DFT results

SrCaMg4Al4N8 (P1, no. 1), ε_biax = +2.25% in the (001) plane
functional: DFT-HSE06
longest center-to-vertex distance in the Sr coordination polyhedron: 2.937 Å
out-of-plane strain normal to (001): -1.253 %

Hf3Pt2NiGe3 (P3m1, no. 156)
functional: DFT-HSE06
mean atomic volume: 18.4 Å^3/atom

Ca2MgHgSb4 (I-4m2)
functional: DFT-PBEsol
mean atomic volume: 26.2 Å^3/atom

Zr5Si4 (R-3m, no. 166), ε_biax = +2.25% in the (0001) plane
functional: SG4
remark: doubtful
elastic strain energy: 4.074 meV per atom

LaRuIrAsP (C222_1, no. 20)
functional: DFT-PBEsol
DOS within ~0.4 eV of E_F: 0.528 states/eV per atom

TiVMo2N2 (Amm2, no. 38)
functional: DFT (LDA)
DOS within ~0.2 eV of E_F: 0.646 states/eV per atom

BaSr3Ti4O12 (Amm2, no. 38)
functional: optB86b-vdW
remark: doubtful: it includes the strain energy of another functional's geometry
heat of formation: -3.43 eV atom⁻¹

IrSn2 (Fm-3m, no. 225), ε_biax = +0.75% in the (110) plane
functional: PET-MAD-S 1.6 (machine-learned potential)
mean atomic volume: 21.7 Å^3/atom
lab value: unstrained IrSn2 (Fm-3m): volume = 21.22 Å³/atom (diffraction)

Mg2Ge2S3Se (R-3m, no. 166)
functional: DFT-r2SCAN
orientationally averaged effective hole mass (harmonic average): 0.335 mₑ

Ca4Sb2S (I4/mmm)
functional: DFT-r2SCAN
orientationally averaged effective hole mass (harmonic average): 0.341 mₑ

Hf4TiMo (Amm2, no. 38)
functional: PET-OMat-S (machine-learned potential)
Voigt–Reuss–Hill shear modulus: 42.30 GPa
modulus of elasticity (Hill average): 112.1 GPa
Hill-averaged Poisson ratio: 0.325
longitudinal acoustic velocity (polycrystalline average): 3.744 km/s
polycrystalline shear wave velocity: 1.905 km/s
elastic Debye temperature θ_D: 232.7 K

Cu4Al (P2_13, no. 198)
functional: EAM (force field)
mean atomic volume: 12.7 Å^3/atom

CO2 (P42/mnm)
functional: HSE06+D3
conduction-band effective mass: 0.71 mₑ

β-Li3TaO4, -1% uniaxial strain parallel to [001]
functional: MACE-MPA-0 (machine-learned potential)
elastic strain energy: 0.513 meV per atom
uniaxial tensile stress (negative in compression): -1.653 GPa

CdFeRh4Al2 (P4/mmm)
functional: r2SCAN+SOC
net magnetic moment μ: 0.57 μB/atom

delafossite AgInO2
functional: DFT-r2SCAN
conduction-band effective mass: 0.31 mₑ

C3H12AlN (R3m), +3.6% biaxial strain in the (11-20) plane
functional: HSE06+BSE
E_B of the lowest-lying direct exciton: 2.074 eV
excitation energy of the lowest-lying bright excitonic state: 4.645 eV
index of refraction at 589 nm (excitons included): 1.690

Pt2Ag5Au5 (Pmmm)
functional: DFT-r2SCAN
mean atomic volume: 17.0 Å^3/atom

HgZn3Se2Te2 (Pmm2, no. 25)
functional: DFT-PBEsol
ρ_calc: 6.313 g/cm³
⟨d_NN⟩: 2.550 Å
lattice parameter a: 4.213 Å
lattice parameter b: 4.234 Å
unit cell dimension c: 11.94 Å
average distance from the Hg site to its 4 nearest neighbors: 2.718 Å

Al4C2SSe (I-4, no. 82)
functional: optB88-vdW
mean atomic volume: 16.1 Å^3/atom

RhCuSn3 (I4mm, no. 107)
functional: BEEF-vdW
heat of formation: -0.07 eV atom⁻¹

YLi2Sn2 (P4/nmm)
functional: DFT-r2SCAN
remark: doubtful: it relaxed to a cell whose proportions differ from the given one's by over 8%; without LO-TO splitting
top zone-centre optical mode: 514 cm^-1

WCoCu (I4mm)
functional: AM05
heat of formation: 0.22 eV atom⁻¹

Hg3Zn2S5 (I-4m2)
functional: LAK
heat of formation: -0.47 eV atom⁻¹

massicot (PbO), pressurized to 1 GPa
functional: HSE06+BSE
index of refraction at 589 nm (excitons included): 2.916
lab value: PbO (massicot, Pbcm) at ambient pressure: refractive index = 2.61 (at 589 nm)

CBr2Se4 (Pna2_1, no. 33)
functional: r2SCAN+D3(BJ)
longest center-to-vertex distance in the C coordination polyhedron: 1.854 Å

EuSrTi2O6 (I-42m, no. 121)
functional: PBEsol+SOC
DOS within ~0.2 eV of E_F: 0.828 states/eV per atom
maximum site-projected spin moment: 6.386 Bohr magnetons
max. abs. orbital moment on a single atom: 0.555 Bohr magnetons

CaZnSi (P6_3/mmc, no. 194), ε_biax = -0.75% in the (0001) plane
functional: DFT-r2SCAN
lattice parameter a: 4.166 Å
unit cell dimension c: 8.348 Å
ρ_calc: 3.535 g/cm³
⟨d_NN⟩: 2.665 Å
shortest bond length from Zn to its first coordination sphere: 2.405 Å
longest center-to-vertex distance in the Zn coordination polyhedron: 2.405 Å

CsRbK2Cl4 (P2/m)
functional: DD-RSH-CAM
calculated lowest direct band-gap energy E_dir: 8.581 eV
median optical transition energy E_med: 14.51 eV

Sr3Lu2O5Te (P4/mmm, no. 123)
functional: DFT-HSE06
calculated lowest direct band-gap energy E_dir: 3.239 eV
Voigt–Reuss–Hill shear modulus: 36.97 GPa
modulus of elasticity (Hill average): 98.44 GPa
elastic stiffness constant C11: 183.1 GPa
elastic stiffness constant C12: 126.0 GPa
elastic stiffness constant C13: 55.98 GPa

Co2Pd2Cu3 (Imm2, no. 44)
functional: DFT-HSE06
DOS within ~0.2 eV of E_F: 0.284 states/eV per atom
spin polarisation of the electronic states near the Fermi level: -29.47 %
maximum site-projected spin moment: 2.413 Bohr magnetons

C40 CrSi2 (P6_222, no. 180), -1% uniaxial strain parallel to [11-20]
functional: r2SCAN50
calculated lowest direct band-gap energy E_dir: 4.443 eV
lab value: unstrained CrSi2 (P6222): smallest direct gap = 0.67 eV (optical absorption)